Calculated properties

Task: estimate the r²SCAN result for Hf2FeIr2NiAl2 (P-4m2) (remark: doubtful).
Answer: max. atomic spin moment ms 0.752 Bohr magnetons

Q: What does WC give for NaUO3 (Pm-3m)?
A: The max. atomic spin moment ms is 0.958 Bohr magnetons.
Experiment gives NaUO3 (Pnma) an ordered moment of 0.2 μB (for U, roughly, at a low temperature, by neutron diffraction, on a powder).

Q: What does r²SCAN give for Ca3NiMnO6 (R-3c) (-3.6% biaxial strain in (11-20), no Poisson relaxation) (remark: not the ground state)?
A: The max. atomic spin moment ms is 2.699 Bohr magnetons, the median energy of optical excitations is 7.239 eV, the elastic strain energy is 35.95 meV per atom and the avg. in-plane stress (+ = tension) is -14.76 GPa.
Experiment gives unstrained Ca3NiMnO6 (R-3c) an ordered moment of 2.2 μB (for Mn, neutron powder diffraction).

Task: estimate the PBEsol+U result for CsVCl3 (P63/mmc) ((0001) biaxial strain, ε = +0.5%) (remark: doubtful).
Answer: max. atomic spin moment ms 2.678 Bohr magnetons
When unstrained CsVCl3 (CsNiCl3 type, P63/mmc) is measured, the ordered moment is 1.9 μB (single crystal, for V, extrapolated to 0 K).

Q: What does revPBE0 give for CdMnSSe (Pmm2) (FM)?
A: The max. atomic spin moment ms is 4.508 Bohr magnetons.

Q: What does r2SCAN+rVV10 give for MnS6F2 (C2/m) ((010) biaxial strain, ε = -3.6%)?
A: The max. atomic spin moment ms is 4.526 Bohr magnetons, the elastic strain energy is 15.57 meV per atom and the avg. in-plane stress (+ = tension) is -3.748 GPa.

Q: What does optB88-vdW give for FeIr2Al3 (P4/mmm)?
A: The max. atomic spin moment ms is 0.000 Bohr magnetons.

Q: What does HSE give for Cs2MnF5 (P4/mmm) (remark: not the ground state)?
A: The max. atomic spin moment ms is 3.769 Bohr magnetons.

Task: estimate the r²SCAN result for Cu2GaFeO4 (P-6m2).
Answer: max. atomic spin moment ms 4.031 Bohr magnetons

Task: estimate the DFT-LDA result for Sr2CrSbO6 (C2/m) (↑↑↓ spin order).
Answer: max. atomic spin moment ms 2.594 Bohr magnetons and ΔE relative to the FM-initialised state 27.02 meV per Cr atom
Experimentally, Sr2CrSbO6 (P-1) has an ordered moment of 2.368 μB (for Cr, 2 K, neutron powder diffraction).

Task: estimate the HSE result for CrIBr2 (C2) (FM).
Answer: max. atomic spin moment ms 3.094 Bohr magnetons

Q: What does BLYP give for MnZn2WO6 (P1) (spins up-up-down)?
A: The max. atomic spin moment ms is 4.424 Bohr magnetons and the energy relative to the solution from a ferromagnetic initial guess is -12.45 meV per Mn atom.

Task: estimate the PBEsol+U result for wolframite-type NiMoO4 (uniaxial [010] strain of -0.8%).
Answer: max. atomic spin moment ms 1.726 Bohr magnetons
Experimentally, unstrained NiMoO4 (C2/m) has an ordered moment of 1.45 μB (for Ni, 1.5 K, neutron powder diffraction).

Q: What does r²SCAN give for LaCrO4 (I41/a) ((001)-layered antiferromagnetic order)?
A: The max. atomic spin moment ms is 0.958 Bohr magnetons and the total energy with respect to the ferromagnetically initialized calculation is 3.20 meV per Cr atom.

Q: What does r²SCAN give for K2MnGeF6 (R-3) (+2% biaxial strain in (0001), no Poisson relaxation)?
A: The max. atomic spin moment ms is 4.594 Bohr magnetons, the elastic strain energy is 4.520 meV per atom and the avg. in-plane stress (+ = tension) is 2.785 GPa.

Task: estimate the HSE result for Co2SbO6 (P-31m).
Answer: max. atomic spin moment ms 0.245 Bohr magnetons